Simulation summary

SrCa3MgIn3 in R3m, No. 160, R3m ordering, 50% unlike pairs by DFT (PBEsol) → volume 28.9 Å3/atom
Rb4Al5In in Imm2, +2% biaxial strain in the (001) plane by DFT (r2SCAN) → volume 34.5 Å3/atom
Ti2Cu3 in I4/mmm, No. 139 by DFT (PBEsol) → volume 13.4 Å3/atom; vs experimental value: volume = 13.77 Å³/atom (diffraction)
NbMoCr3C2 in Cm, No. 8, under uniaxial strain of -1% in the [001] direction by hybrid DFT (HSE06) → volume 10.5 Å3/atom
ZnHgV2O7 in C2, C2 order with 33% unlike pairs by DFT (PBEsol) → volume 13.5 Å3/atom
GdBi2O4Cl in P4/mmm, No. 123 by hybrid DFT (HSE06) → volume 17.0 Å3/atom; vs experimental value: volume = 16.75 Å³/atom (diffraction)
Co2Al3 in P-3m1, +1% biaxial strain in the (11-20) plane by DFT (PBEsol) → volume 13.5 Å3/atom
V2WRe2 in R-3m, No. 166 by DFT (r2SCAN) → volume 14.3 Å3/atom
Pb3CdSe2Te2 in R-3m, No. 166, biaxial ε∥ = -0.75%, (11-20) plane by PET-MAD-S 1.6 (machine-learned potential) → volume 30.2 Å3/atom
ordered Cd0.5Zn0.5Se0.5Te0.5 in Cc, No. 9 by PET-OMAD-S (machine-learned potential) → volume 27.9 Å3/atom
ordered SrZn2Ge0.5Si1.5 in P-4m2, No. 115, biaxial ε∥ = -1%, (001) plane by DFT (PBEsol) → volume 18.7 Å3/atom
Ag2HfSO6 in Fm-3m, No. 225, 5 GPa by DFT (r2SCAN) → volume 10.2 Å3/atom